DFT results

formula; space group; system; experimental value; theory; result
zinc tin nitride; P-6m2; -; -; rev-vdW-DF2; "density 6.533 g/cm³; mean distance to the nearest neighbour 2.033 Å; lattice constant a 3.522 Å; lattice constant c 5.018 Å; mean distance from the Sn site to its 3 nearest neighbours 2.033 Å"
Ga2AlN3; P3m1; +0.5% biaxial strain in the (0001) plane; Ga2AlN3 (alloy, P63mc): band gap = 4.09 eV (film, photoluminescence peak); HSE06@PBE; calculated smallest direct gap 3.408 eV